Computed values

With DFT-PBEsol, we obtain for B2 Cu2 S3 Se1 (Pc) a mean atomic volume of 14.4 Å^3/atom.

With DFT-PBEsol, we obtain for Cu4 Hf1 Mg1 (F4̄3m) an electronic density of states near the Fermi level (within about 0.2 eV) of 0.354 states/eV per atom.

Calculations on CSe₂ (carbon diselenide) (P4₂/mnm) (under 2 GPa) with DD-RSH-CAM yield a computed min. direct gap of 3.137 eV.

With MACE-MPA-0 (machine-learned potential), we obtain for Ba1 O4 Pt1 Rb2 (I4̄m2) (remark: without LO-TO splitting) a highest optical phonon frequency at Γ of 594 cm-1.

With DFT-PBEsol, we obtain for Ba1 Bi2 Hf1 O8 (C2/m) a hole effective mass (harmonic mean over directions) of 4.302 m_0.

Calculations on HfZrB (P21/m) (P21/m order with 54% unlike pairs) with PET-OMAD-S (machine-learned potential) yield a configurational energy (P2/m ordering taken as zero) of 0.647 meV/atom.

Calculations on Ag1 Hg1 O2 P1 S2 (C2) with evGW0@r²SCAN yield a computed min. direct gap of 3.649 eV.

With GW (G₀W₀@r²SCAN), we obtain for C12H10I2ZnN2O4 (P-1) a computed min. direct gap of 4.063 eV.

With hybrid DFT (HSE06), we obtain for Ag1 I6 In2 Y1 (R3) (cell parameters taken from KYIn₂I₆) an effective mass of electrons of 1.77 m_0.

With r²SCAN+D3(BJ), we obtain for Hf3 Te2 (I4/mmm) (+2.25% uniaxial strain parallel to [100]) a unit-cell edge length c of 18.13 Å, a theoretical density of 10.59 g/cc, a ⟨d_NN⟩ of 2.939 Å, a minimum first-shell coordination distance d_min of Te of 2.922 Å, a longest center-to-vertex distance in the Te coordination polyhedron of 3.011 Å and an average lateral strain of -0.723 %. In the lab, unstrained Hf3 Te2 (I4/mmm) shows a = 3.684, c = 17.901 Å (cell quoted from ICSD entry 75936).

Calculations on Co4 Sn1 U1 (F4̄3m) (+1.5% uniaxial strain parallel to [111]) with TASK yield an electronic density of states near the Fermi level (within about 0.2 eV) of 1.062 states/eV per atom.

With DFT (r2SCAN), we obtain for brannerite-type zinc metavanadate (C2/m) a ΔE_f of -2.36 eV/atom.

With DFT (r2SCAN), we obtain for Au2 Cu3 (I4/mmm) a mean atomic volume of 13.9 Å^3/atom.

Calculations on NbCo2Al (P4/mmm) with DFT-PBEsol yield a Debye temperature derived from elastic moduli of 510.4 K.

With optB88-vdW, we obtain for C4 N5 Te3 (P1̄) (under 4.5 GPa) an electronic density of states near the Fermi level (within about 0.4 eV) of 0.204 states/eV per atom.

With r²SCAN-L, we obtain for C1 Si1 W3 (Cmcm) (remark: doubtful: it includes the strain energy of another functional's geometry) a ΔE_f of 0.07 eV/atom.

With DFT (r2SCAN), we obtain for Al4 Co2 Ta1 Ti1 (Pmm2) (+1.5% biaxial strain in (010), no Poisson relaxation) an electronic density of states near the Fermi level (within about 0.2 eV) of 0.384 states/eV per atom, a ΔE vs. the undeformed cell of 6.801 meV/atom and a mean biaxial stress (tension positive) of 5.150 GPa.

Calculations on BaYbCu2Se2F2 (P4mm) with hybrid DFT (HSE06) (remark: doubtful: the pseudopotential, basis or grid may have caused an error; 4f levels left out) yield a computed min. direct gap of 2.448 eV.

Calculations on Al5 Ir1 Pt4 (P4/mmm) with hybrid DFT (HSE06) yield a ΔE_f of -1.10 eV/atom.

With PBEsol+D3(BJ), we obtain for Cd1 Hg2 S3 (Cc) a mean atomic volume of 24.6 Å^3/atom.

Calculations on As1 Br1 Sr2 (R3̄m) with hybrid DFT (HSE06) yield a computed min. direct gap of 2.089 eV, a hole effective mass (harmonic mean over directions) of 0.651 m_0, a polycrystalline shear modulus in the Voigt-Reuss-Hill approximation of 17.54 GPa, a Young's modulus E in the Hill approximation of 43.73 GPa, an elastic tensor component C11 of 60.91 GPa and an elastic tensor component C12 of 17.99 GPa.

With DFT-PBEsol, we obtain for Fe1 Na2 Ru1 S6 (R3̄) a magnetization M of 0.23 μB/atom.

With DFT-PBEsol, we obtain for Au2PSe (R-3m) an electronic density of states near the Fermi level (within about 0.2 eV) of 0.466 states/eV per atom and an average electron speed at the Fermi level of 8.105 10⁵ m/s.

With GW (G₀W₀@PBEsol), we obtain for Se (elemental selenium) (Pm3̄m) an electronic density of states near the Fermi level (within about 0.2 eV) of 0.465 states/eV per atom and an average electron speed at the Fermi level of 16.71 10⁵ m/s.

Calculations on O8 Pb2 V3 (C2/m) (cell parameters taken from Pb₂Ti₃O₈) with DFT-PBEsol yield a magnetization M of 0.23 μB/atom.

Calculations on Al3 Cu1 Ni1 Pd1 Zr3 (P6̄) (biaxial ε_∥ = -0.75%, (112̄0) plane) with EAM (force field) yield a mean atomic volume of 17.2 Å^3/atom.

Calculations on Fe3As2O8 (P-1) (+2% biaxial strain in the (001) plane) with hybrid DFT (HSE06) yield a longest center-to-vertex distance in the As coordination polyhedron of 1.708 Å and a strain perpendicular to the (001) plane of -1.689 %.

With WC, we obtain for Al1 Mn2 Pd3 (P4mm) (ferromagnetic configuration) an electronic density of states near the Fermi level (within about 0.4 eV) of 0.572 states/eV per atom, a spin polarisation near the Fermi level of -10.74 % and a maximum spin magnetic moment on a single atom of 3.702 Bohr magnetons.

Calculations on In2AlN2As (P3m1) with LAK (remark: doubtful: it includes the strain energy of another functional's geometry) yield a ΔE_f of -0.25 eV/atom.

With rigid-ion Morse (force field), we obtain for SrSnO₃ (strontium tin oxide) (Imma) (biaxial ε_∥ = -2%, (100) plane) a mean atomic volume of 13.0 Å^3/atom. As measured, unstrained SrSnO3 (Pnma) has a volume of 13.07 Å³/atom (diffraction).

Calculations on C4H10N2O2 (Pnma) (+1.6% biaxial strain in the (100) plane) with SevenNet-l3i5+D3(BJ) (machine-learned potential) yield a ΔE vs. the undeformed cell of 0.684 meV/atom and a mean biaxial stress (tension positive) of 0.702 GPa.

Calculations on Gd3 In1 Mg2 (Cmmm) with MACE-MPA-0 (machine-learned potential) yield a ΔE_f of -0.25 eV/atom.